Computed values

HSE06+D3 predicts that CaO4Cl2 in Ccce has a lattice parameter a of 5.714 Å, a cell length b of 12.94 Å, a c of 5.683 Å, a density of 2.766 g/cm³, an average nearest-neighbor distance of 1.682 Å and an average spacing between adjacent layers of 6.470 Å. In experiments on CaO4Cl2 (Ccce), a = 5.743, b = 12.6, c = 5.74 Å (293 K, diffraction, on the paper's own axes). In experiments on CaO4Cl2 (phase not stated), the density is 2.71 g/cm³ (298 K).
DFT-r2SCAN gives Sb substituting for Al in θ-Al2Cu in I4/mcm (3.12% Sb) a density of states within about 0.4 eV of the Fermi energy of 0.291 states/eV per atom.
HISS predicts that Mn2FeRuNi2Ga2 in P-4m2 has a calculated energy band gap of 0.00 eV.
DFT-PBEsol predicts that Ba2SnBi2 in Cmc21 has a bulk modulus B of 27 GPa.
DFT (LDA) gives the (11-20) surface of trigonal K6O2Se in P-31m (3.4 Å film) an electron affinity of 0.92 eV.
DFT-r2SCAN predicts that a neutral Bi interstitial in NaGeBiTe3 in P3m1 (24-atom cell, from the pure elements) has a formation enthalpy of 3.11 eV.
vdW-DF-C09 predicts that the (11-20) surface of BaLaNi2As2 in P-3m1 (6.2 Å film) (remark: doubtful: it includes the strain energy of another functional's geometry) has an E_surf of 1.40 J m⁻².
DFT-PBEsol gives the (001) surface of cubic BaPdSi in P213 (10.0 Å film) a work function of 3.05 eV.
r2SCAN+rVV10 gives titanium-site aluminum (site 1 of 2) in trigonal HfTi4Se8Te2 in P-3m1 (1 in 12) a substitutional energy of 1.86 eV.
mBEEF gives nitrogen-site hydrogen (site 2 of 3) in hexagonal TiNb2N3 in P-6m2 (16.7% H) a density of states within about 0.4 eV of the Fermi energy of 0.374 states/eV per atom.
r2SCAN-L predicts that the neutral selenium vacancy (site 2 of 3) in a sheet of WMoSSe3 (36-atom cell) (remark: doubtful) has a valence band maximum below the vacuum level of 5.57 eV.
HISS predicts that a freestanding sheet of ZrSnSe4 (remark: doubtful) has an electron affinity of 4.30 eV.
vdW-DF2 predicts that orthorhombic Ta3TiRu4Ni4Pt4 in Immm has a calculated energy band gap of 0.00 eV.
r2SCAN+SOC predicts that tetragonal La2RhAu3Zn4 in P-4m2 has a density of states within about 0.4 eV of the Fermi energy of 0.565 states/eV per atom.
BEEF-vdW gives Zn substituting for Mg in Mg2La3Au3Sn in Amm2 (1 in 8) (remark: doubtful: it includes the strain energy of another functional's geometry) a substitutional energy of 0.17 eV.
PBEsol+DMFT gives the (100) surface of ThCr2Si2-type RbCo2Se2 in I4/mmm (7.6 Å film) a maximum dynamically screened moment of a d shell in the paramagnetic state of 1.747 μ_B and a largest equal-time local magnetic moment of any d shell of 1.956 μ_B.